Simulation summary

With DFT (PBEsol), we obtain for intermetallic ZrZnSn2 in P4/mmm (at 1.5 GPa) a V/N of 20.2 Å³/atom. Calculations on SrCuP (strontium copper phosphide) in P6_3/mmc with HSEsol yield a V/N of 20.2 Å³/atom. Calculations on TaNiSi4 (tantalum nickel silicide) in R-3m with MS0 yield a V/N of 14.6 Å³/atom. With HSE06 hybrid DFT, we obtain for Al4N3P in P3m1 (at 3 GPa) a V/N of 12.2 Å³/atom. With r2SCAN meta-GGA, we obtain for NaAg4Cl5 (sodium silver chloride) in I4/mmm a V/N of 21.4 Å³/atom. With HSE06 hybrid DFT, we obtain for SnPbGe3Si3 in Pm (-1% isotropic strain within the (001) plane) a V/N of 24.5 Å³/atom. With r2SCAN meta-GGA, we obtain for Sr3CaSe8 (strontium calcium selenide) in P2 (uniaxial [001] strain of +1.6%) a V/N of 28.6 Å³/atom. With HSE06 hybrid DFT, we obtain for intermetallic MgIrGa in I4mm (+2% isotropic strain within the (001) plane) a V/N of 15.3 Å³/atom. With vdW-DF-cx, we obtain for GaAl2P2Sb in I-4m2 (uniaxial [001] strain of -2.4%) a V/N of 23.5 Å³/atom. With HSE06 hybrid DFT, we obtain for MgCdSc8Zr2 in I4/mmm a V/N of 23.9 Å³/atom. Calculations on BaLa2SnO6 in R3 with PET-MAD-S 1.6 (machine-learned potential) yield a V/N of 16.9 Å³/atom. With SCAN0, we obtain for WZ indium arsenide (uniaxial [0001] strain of +0.8%) a V/N of 27.7 Å³/atom. In the lab, unstrained InAs (F-43m) shows a volume of 27.79 Å³/atom (diffraction). With HSEsol, we obtain for Mg2Cd2STe3 in Cm (at 1.5 GPa) a V/N of 29.7 Å³/atom. With MACE-MPA-0+D3(BJ) (machine-learned potential), we obtain for HfZr2O6 in P-31m a V/N of 12.6 Å³/atom. With r2SCAN meta-GGA, we obtain for NiZnAl in Pmmm a V/N of 14.8 Å³/atom. With vdW-DF-cx, we obtain for intermetallic Ti3Rh in Fm-3m (remark: not the ground state) a V/N of 15.0 Å³/atom. With DFT (PBEsol), we obtain for HgBe3S2Te2 in R3m a V/N of 20.8 Å³/atom. Calculations on Fr2Na3Br2Cl3 in Cm with r2SCAN meta-GGA yield a V/N of 33.2 Å³/atom. Calculations on Na2RhO2F in P-3m1 with DFT (PBEsol) yield a V/N of 11.2 Å³/atom. Calculations on AuScTe2 (gold scandium telluride) in I-42d with DFT (PBEsol) yield a V/N of 32.1 Å³/atom. With vdW-DF3-opt2, we obtain for GaAl3N4 (gallium aluminum nitride) in P3m1 a V/N of 10.8 Å³/atom. Calculations on CrB-type scandium monosilicide with SCAN yield a V/N of 18.0 Å³/atom. Calculations on intermetallic Sc6CuAuIn4 in I4/mmm (-3% isotropic strain within the (001) plane) with HSE06 hybrid DFT yield a V/N of 20.8 Å³/atom. With HSE06 hybrid DFT, we obtain for Cd3Al2GaSb3Te3 in Cm a V/N of 32.0 Å³/atom. With r2SCAN meta-GGA, we obtain for CdSiF6 in Fm-3m (at 16 GPa) a V/N of 13.0 Å³/atom. With r2SCAN+D3(BJ), we obtain for InSc3SeTe5 in R3m a V/N of 29.3 Å³/atom. With SevenNet-l3i5 (machine-learned potential), we obtain for α-silver gallium oxide in R-3m a V/N of 12.6 Å³/atom. In the lab, AgGaO2 (Pna21) shows a volume of 13.59 Å³/atom (293 K, diffraction). With r2SCAN meta-GGA, we obtain for In2Ga4NP4As in P1 (-0.5% isotropic strain within the (100) plane) a V/N of 20.4 Å³/atom. With PET-OMAD-S (machine-learned potential), we obtain for Zr5VN6 (zirconium vanadium nitride) in P-3m1 (remark: not the ground state) a V/N of 11.2 Å³/atom. With DFT (PBEsol), we obtain for intermetallic TaRh in P2_1/m a V/N of 15.5 Å³/atom. Calculations on AlSiCN in P3m1 with vdW-DF3-opt1 yield a V/N of 10.5 Å³/atom. With BEEF-vdW, we obtain for SrMo2Si2C in P4/mmm a V/N of 16.7 Å³/atom.